Calculated properties

Sn3C4 (C2/m, no. 12) by rMS-RPBEl (remark: doubtful: it includes the strain energy of another functional's geometry) -> E_f 1.0 eV atom⁻¹
CdIn4P4S (R3m, no. 160) by PET-OMat-S (machine-learned potential) -> incompressibility 57 GPa
Ni7Pb (Fm-3m) by GAM (remark: doubtful: it includes the strain energy of another functional's geometry) -> E_f 0.2 eV atom⁻¹
Sr3Mn2FeO9 (P3m1, no. 156) by MACE-MPA-0 (machine-learned potential) (remark: without LO-TO splitting) -> highest optical phonon frequency at Γ 521 1/cm
Cd3S2Se (P-4m2, no. 115) by PET-OMat-S+D3(BJ) (machine-learned potential) -> atomic volume 26 Å³/atom
PtCuNi2Al4 (Amm2, no. 38) by MACE-MPA-0 (machine-learned potential) (remark: doubtful: it relaxed to a cell whose proportions differ from the given one's by over 8%) -> frequency of the lowest Γ-point optical mode (negative values denote imaginary frequencies) 84.09 1/cm
In7AlSb8 (Amm2, no. 38) by HSE06 -> distance from In to its farthest first-shell neighbor 2.862 angstrom
NbGaO2 (R-3m) by PBEsol -> E_f -1.8 eV atom⁻¹
Ag2MgI4 (Cmmm, no. 65) by r2SCAN -> incompressibility 27 GPa
Mg2CdSnSe4 (Pmm2, no. 25) by LDA (remark: doubtful: it includes the strain energy of another functional's geometry) -> E_f -0.8 eV atom⁻¹
Ni5LiP (P4/mmm) by HSE06 -> theoretical band gap 0.0 eV
Cr3Ru (Pm-3n, no. 223), same cell size and shape as Cr3Co by r2SCAN -> incompressibility 397 GPa
GaLuO3 (R3m, no. 160) by MACE-MPA-0 (machine-learned potential) -> atomic volume 13 Å³/atom
La2Ru3CoPb4 (P-4m2, no. 115) by r2SCAN -> DOS near EF (about ±0.2 eV) 0.564 states/eV per atom, GH 24.98 GPa, isotropic Young's modulus in the Voigt–Reuss–Hill (VRH) scheme 68.68 GPa, stiffness matrix element C11 115.0 GPa, stiffness matrix element C12 86.56 GPa, stiffness matrix element C13 70.20 GPa
Ba2Au3Se2Te2 (I4/mmm) by PBEsol -> E_f -0.7 eV atom⁻¹
BaCa2Hg4 (Immm, no. 71) by HSE06 -> DOS near EF (about ±0.2 eV) 0.655 states/eV per atom
Mg2ScPd9 (R-3m, no. 166) by PBEsol -> atomic volume 17 Å³/atom
NbTe2 (P63/mmc, no. 194) by vdW-DF3-opt2 -> theoretical band gap 0.0 eV [experiment: NbTe2 (C2/m): band gap = 0 eV (a metal, no gap)]
W3Nb3Pt2 (Pmm2, no. 25) by PBEsol -> incompressibility 268 GPa
SrSe2 (C2/c, no. 15), same cell size and shape as CaSe2 by PET-OMAD-S (machine-learned potential) -> incompressibility 60 GPa
LiO (F-43m) by PBEsol -> theoretical band gap 0.0 eV [experiment: LiO (P63/mmc): optical gap = 3.0 eV (powder, 295 K, UV/Vis diffuse reflectance)]
Ti3Ru2Al (P4/mmm, no. 123), same cell size and shape as Ti3Cu2Al by PBEsol -> incompressibility 186 GPa
U2Rh2Ga (P4/mbm, no. 127) by PBEsol (remark: without LO-TO splitting) -> highest optical phonon frequency at Γ 178 1/cm
RhSn2 (Fm-3m, no. 225) by MACE-MPA-0 (machine-learned potential) -> GH 25.74 GPa, isotropic Young's modulus in the Voigt–Reuss–Hill (VRH) scheme 70.21 GPa, energy per atom referenced to the Fddd structure -60.46 meV/atom, Hill-averaged Poisson ratio 0.364, longitudinal sound velocity vl (polycrystalline) 3.720 km s⁻¹, shear sound speed (polycrystalline) 1.722 km s⁻¹